{"formula": "Hf₂V₃Re", "sg": "P6₃/mmc", "xc": "DFT-r2SCAN", "B0 [GPa]": 188}
{"formula": "MnNi₁₂Si₁₂", "sg": "Pmmm", "xc": "DFT-r2SCAN", "B0 [GPa]": 185}
{"formula": "NaZr₃Pd₂N", "sg": "Fd-3m", "xc": "DFT-PBEsol", "B0 [GPa]": 130}
{"formula": "LiMgB₃C₃", "sg": "R-3c", "xc": "DFT-r2SCAN", "B0 [GPa]": 159}
{"formula": "CH", "sg": "P-3m1", "xc": "r²SCAN+rVV10", "B0 [GPa]": 82}
{"formula": "Pa2Ni9P", "sg": "R3m", "xc": "DFT-r2SCAN", "B0 [GPa]": 198}
{"formula": "LiBiNi₃₀O₃₂", "sg": "P4/mmm", "xc": "r²SCAN+U", "B0 [GPa]": 201}
{"formula": "Ba₂LaYPd₄", "sg": "P2/c", "xc": "DFT-r2SCAN", "B0 [GPa]": 31}
{"formula": "Y3CuSb3", "sg": "P3m1", "xc": "DFT-r2SCAN", "B0 [GPa]": 71}
{"formula": "PaCo2Si2", "sg": "I4/mmm", "xc": "DFT-r2SCAN", "B0 [GPa]": 177}
{"formula": "CeB₄", "sg": "P4/mbm", "xc": "DFT-PBEsol", "B0 [GPa]": 191}
{"formula": "Cs3P7", "sg": "Cm", "xc": "DFT-r2SCAN", "B0 [GPa]": 12}
{"formula": "GeSe", "sg": "Cmcm", "experiment": "GeSe (Pnma): bulk modulus 37.9 GPa", "xc": "r²SCAN+D4", "B0 [GPa]": 26}
{"formula": "Fe₃Ga₂", "sg": "C2/m", "xc": "DFT-r2SCAN", "B0 [GPa]": 116}
{"formula": "TiTaAuN", "sg": "P-3m1", "xc": "DFT-r2SCAN", "B0 [GPa]": 207}
{"formula": "Zn2InNbN4", "sg": "I-42m", "xc": "r²SCAN+rVV10", "B0 [GPa]": 160}